Task: estimate the LDA result for LiCdTeI (R3m).
Answer: computed energy gap 1.54 eV

Task: estimate the HISS result for LiMgH₃ (lithium magnesium hydride) (R3c).
Answer: computed energy gap 5.78 eV

Task: estimate the HSE12s result for W2Co6Al3Cu (I4mm).
Answer: computed energy gap 0.00 eV

Q: What does HSE06+D3 give for SnBr₃ (tin bromide) (C2/m)?
A: The computed energy gap is 3.24 eV.

When unstrained LiInSe2 (Pna21) is measured, the band gap is 2.86 eV.
Task: estimate the evGW0@r²SCAN result for LISe (I4̄2d) (on the lattice of LiGaSe2).
Answer: computed energy gap 3.31 eV

Q: What does r²SCAN+SOC give for Ni2Ga2Sn (P-3m1) (-1.5% biaxial strain in the (0001) plane)?
A: The computed energy gap is 0.00 eV.

Task: estimate the HSE06 result for ordered AgTe₀.₂₅S₁.₇₅ (P1).
Answer: computed energy gap 2.12 eV

Q: What does HSE03 give for Ge₃SiTa₄Ti₄ (Amm2) (-1.2% biaxial strain in the (100) plane)?
A: The computed energy gap is 0.00 eV.

Task: estimate the PBEsol result for the Sc-Rh-Pt compound Sc₂RhPt (P4/mmm).
Answer: computed energy gap 0.00 eV

Q: What does HISS give for stannite-type Cu₂GeTe₄Zn (+1.5% uniaxial strain along [100])?
A: The computed energy gap is 0.76 eV.

Q: What does r2SCAN give for HP3-silicon disulfide (-0.8% biaxial strain in the (110) plane)?
A: The computed energy gap is 3.52 eV.

Q: What does r2SCAN give for Al₂B₂NP₃ (C2)?
A: The computed energy gap is 0.58 eV.

Q: What does B3LYP give for HgMg3S3Se (R3m)?
A: The computed energy gap is 2.33 eV.

Task: estimate the HSE06 result for the Co-Pt-Al compound CoPt₂Al₄ (R3̄m) (+1.2% biaxial strain in the (0001) plane).
Answer: computed energy gap 0.00 eV

Task: estimate the HSE06 result for SnPbGe7Si (Cm).
Answer: computed energy gap 0.00 eV

Task: estimate the PBEsol result for AgZnAlS3 (Cm) (on the lattice of AgZnGaS3).
Answer: computed energy gap 1.25 eV

Task: estimate the rVV10 result for S₂Se₄V₂W (Cm) (on the lattice of WMo2S2Se4).
Answer: computed energy gap 0.00 eV

Measurements on unstrained Rb2ZrCl4Br2 (alloy, Fm-3m) find an optical gap of 3.78 eV (optical band gap).
Q: What does r²SCAN+rVV10+SOC give for Rb2ZrCl4Br2 (I4/mmm) (on the lattice of Rb2TiCl4Br2)?
A: The computed energy gap is 3.29 eV.

As measured, unstrained MgSiP2 (chalcopyrite, I-42d) has a band gap of 2.34 eV (UV-vis-NIR transmittance).
Q: What does HSE06 give for chalcopyrite magnesium silicon phosphide (I4̄2d) (+1.5% shear strain between [100] and [001])?
A: The computed energy gap is 1.98 eV.

Task: estimate the GW (G₀W₀@HSE06) result for YWN₃ (yttrium tungsten nitride) (Ama2).
Answer: computed energy gap 2.71 eV

Task: estimate the B3PW91 result for PF3 (Ama2).
Answer: computed energy gap 7.70 eV

Q: What does HSE06 give for ZnLaSn (P4/nmm)?
A: The computed energy gap is 0.00 eV.

Task: estimate the r2SCAN result for BiInO₆SbSc (R3).
Answer: computed energy gap 3.54 eV

Task: estimate the r2SCAN result for Zr2NbC (P-6m2).
Answer: computed energy gap 0.00 eV